Computed values

According to DFT-PBE, Ag2CO3 in C2/m has an average volume per atom of 14 Å³ per atom. Experiment gives Ag2CO3 (P21/m) a volume of 12.57 Å³/atom (diffraction). At the SevenNet-l3i5+D3(BJ) (machine-learned potential) level, InGa3Te4 in P3m1 (+1% uniaxial strain along [1-100]) shows an average volume per atom of 31 Å³ per atom.